PbUO2(SeO3)2 (Pmc21): theory against experiment

Volume. Calculations give 16.94 Å³/atom with r²SCANh and 16.91 Å³/atom with r²SCAN. In the lab it is 16.25 Å³/atom (293 K, diffraction).